Computed values

| Compound | Space group | System | Method | Remark | Result | lab value |
|---|---|---|---|---|---|---|
| orthorhombic Ba2 O4 Pb1 | Pbam | - | GGA-PBEsol | - | atomic volume 17.5 Å³/atom | Ba2 O4 Pb1 (I4/mmm): volume = 17.44 Å³/atom (diffraction) |
| orthorhombic Pb1 Te3 Ti1 | Amm2 | - | DFT-LDA | - | E_f -0.27 eV atom⁻¹ | - |
| trigonal Ge2 Si1 | P3m1 | - | r²SCAN | - | E_f 0.02 eV atom⁻¹ | - |
| rhombohedral Bi1 Fe2 La1 O6 | R3 | - | HSE | - | computed bandgap 2.43 eV | Bi1 Fe2 La1 O6 (orthorhombic perovskite, Pnma): band gap = 2.17 eV (ceramic, UV-Vis-NIR diffuse reflectance) |
| MnCoPtNi | Pmmm | - | GGA-PBE | - | atomic volume 12.7 Å³/atom | - |
| hexagonal Nb1 S8 W3 | P-6m2 | +3% biaxial strain parallel to (0001), zero out-of-plane strain | PBE+D3(BJ) | - | elastic strain energy 26.30 meV per atom; average of the two in-plane principal stresses (tension taken as positive) 7.719 GPa | - |
| half-Heusler LuPtBi | - | - | RPBE | - | lowest q = 0 optical phonon frequency ν_opt (minus sign if imaginary) 106.5 1/cm | - |
| orthorhombic C4 Ta3 Ti1 | Pmmm | - | GGA-PBE | - | maximum first-shell C–neighbour separation r_max 2.240 Å | - |
| hexagonal Al1 Cd4 Cr1 O7 | P63/mmc | - | PBE+U | - | magnetic moment per atom 0.23 Bohr magnetons per atom | - |
| trigonal I1 P1 Zn2 | P3m1 | - | DFT-LDA | - | elastic stiffness coefficient c13 12.24 GPa; elastic stiffness coefficient c33 63.36 GPa; elastic stiffness coefficient c44 7.06 GPa; VRH Poisson's ratio 0.323; polycrystalline longitudinal elastic wave velocity vl 3.644 km/s; aggregate shear-wave velocity VS 1.865 km/s | - |
| monoclinic Li2 O3 Pb1 | C2/c | - | GGA-PBEsol | - | ρ_calc 6.968 g/cc; mean nearest-neighbour distance 2.155 Å; cell parameter a 5.389 Å; b 9.294 Å; unit cell dimension c 5.464 Å; lattice parameter β (conventional cell) 110.4 ° | a = 5.45, b = 9.26, c = 5.48 Å (on the paper's own axes) |
| rutile TiO2 | P42/mnm | - | DFT-LDA | - | atomic volume 10.1 Å³/atom | volume = 10.41 Å³/atom (diffraction) |
| Sn2GeSiO8 | Cmmm | -0.5% biaxial strain in the (010) plane | MACE-MPA-0 (machine-learned potential) | - | atomic volume 10.6 Å³/atom | - |
| hexagonal Cd1 N2 Si1 | P-6m2 | keeping the ZnSiN2 lattice | r²SCAN | - | mean nearest-neighbour distance 1.911 Å; average distance from the Cd site to its 5 nearest neighbors 1.989 Å | - |
| monoclinic ordered Na0.75Li0.25NbO3 | C2 | +1.5% (001) biaxial strain | r²SCAN | - | atomic volume 13.8 Å³/atom | - |
| rhombohedral Ga1 In2 La1 O6 | R3 | - | r2SCAN+rVV10 | doubtful | mh* (harmonic average over directions) 2.780 m₀ | - |
| HfHgGa | P-6m2 | on the lattice of HfAuGa | AM05 | - | density of states within about 0.4 eV of the Fermi energy 0.373 states/eV per atom | - |
| beta-quartz SiO2 | - | - | PBE+U | - | atomic volume 14.0 Å³/atom | volume = 13.23 Å³/atom (diffraction) |
| orthorhombic Ge2 Pb5 Si5 | Pmm2 | keeping the Sn5Ge2Si5 lattice | GGA-PBEsol | - | mean nearest-neighbour distance 2.510 Å; average distance from the Pb site to its 4 nearest neighbors 2.661 Å | - |
| orthorhombic Hf1 Mn1 Si1 | Cmcm | - | GGA-PBEsol | - | E_f -0.73 eV atom⁻¹ | - |
| Cd2SeS | Pmn21 | - | GGA-PBE | without LO-TO splitting | highest Γ-point phonon frequency 262 1/cm | - |
| HfNb3O8 | Immm | at 6 GPa | r²SCAN | - | maximum first-shell Hf–neighbour separation r_max 2.076 Å; volumetric strain -2.264 % | - |
| InGaO3 | R3c | - | GGA-PBEsol | without LO-TO splitting | highest Γ-point phonon frequency 632 1/cm | - |
| orthorhombic ordered HgS0.8Se0.2 | Immm | - | DFT-LDA | doubtful | density of states within about 0.2 eV of the Fermi energy 0.405 states/eV per atom | - |
| Hf2AlC MAX phase | - | - | r²SCAN | - | density of states within about 0.2 eV of the Fermi energy 0.282 states/eV per atom | - |
| YFe2SiC | Cmcm | - | GGA-PBE | - | E_f -0.54 eV atom⁻¹ | - |
| orthorhombic ordered Zr0.5Ti0.5Si | Pmn21 | -1.5% (001) biaxial strain | PET-OMAD-S (machine-learned potential) | - | atomic volume 15.6 Å³/atom | - |
| cubic Na2 Te4 Zn3 | P-43m | +1% (111) biaxial strain | HSE06@PBE | - | computed bandgap 1.80 eV | - |
| Co2Ni2Ag | R-3m | - | PET-OMat-S (machine-learned potential) | - | atomic volume 12.3 Å³/atom | - |
| HfZrTi2N4 | Pmmm | - | PW91 | doubtful: it includes the strain energy of another functional's geometry | E_f -1.94 eV atom⁻¹ | - |
| orthorhombic ordered Ta0.5Nb0.5Si0.5Ge0.5 | Pmm2 | pressurized to 1.5 GPa | GGA-PBE | - | density of states within about 0.2 eV of the Fermi energy 0.369 states/eV per atom | - |
| monoclinic Nb1 Sb2 | C2/m | -3.6% biaxial strain parallel to (010), zero out-of-plane strain | GGA-PBE | - | computed bandgap 0.00 eV | - |